According to TASK, Al2B3P4As in R3m, no. 160 (-2% biaxial strain in the (0001) plane) has a calculated lowest direct bandgap of 2.091 eV.

At the HSE06 level, Cs2KRbSe6 in Cm (on the lattice of Cs2KRbTe6) shows a calculated lowest direct bandgap of 1.966 eV.

At the MS1 level, Al5In2As4P3 in R3m, no. 160 shows a calculated lowest direct bandgap of 1.497 eV.

According to HSE06, C3H6CrN2O6 in P21/m, no. 11 has a calculated lowest direct bandgap of 2.876 eV and a hole effective mass (harmonic mean over directions) of 5.007 m₀.

Experimentally, Cu2ZnGeS4 (Pmn21) has a smallest direct gap of 2.38 eV (300 K, electrolyte electroreflectance). At the optB88-vdW level, Cu2ZnGeS4 (CZGS) in Ama2, no. 40 shows a calculated lowest direct bandgap of 0.397 eV.

When MgWO4 (wolframite, P2/c) is measured, the band gap is 4.06 eV (direct, optical absorption). At the LC-ωPBE level, MgWO4 in I41/a shows a calculated lowest direct bandgap of 9.966 eV.

According to PBEsol, γ-magnesium dihydride has a calculated lowest direct bandgap of 3.518 eV.

According to HSE06, AlInTe2 in Cm, no. 8 (-1.5% uniaxial strain along [100]) has a calculated lowest direct bandgap of 1.011 eV, a strain-induced change in total energy of 0.960 meV per atom and a uniaxial stress (tension positive) of -0.638 GPa.

At the r²SCAN0 level, BiMgRbCl6 in P312, no. 149 (at 4.5 GPa) shows a calculated lowest direct bandgap of 5.901 eV and a median optical transition energy E_med of 11.18 eV.

According to QSGW, Ge2SeTe in Cm, no. 8 has a calculated lowest direct bandgap of 0.881 eV.

According to HSE06+D3, SiH3F2NOS in P-1 (at 0.5 GPa) has a calculated lowest direct bandgap of 7.310 eV.

According to rev-vdW-DF2, Sc6SeTe8 in P3m1, no. 156 (+2% biaxial strain in the (0001) plane) has a calculated lowest direct bandgap of 0.941 eV.

According to HSE06, La2AgAs2O in C2/m has a calculated lowest direct bandgap of 0.507 eV.

According to GW (G₀W₀@r²SCAN), Ge4SeTe3 in Cm, no. 8 has a calculated lowest direct bandgap of 0.846 eV.

At the PBE0-1/3 level, Sn2Cd2MgSe5 in R-3m, no. 166 shows a calculated lowest direct bandgap of 1.577 eV.

At the LDA level, C5H9NO6S in P-1 shows a calculated lowest direct bandgap of 3.004 eV.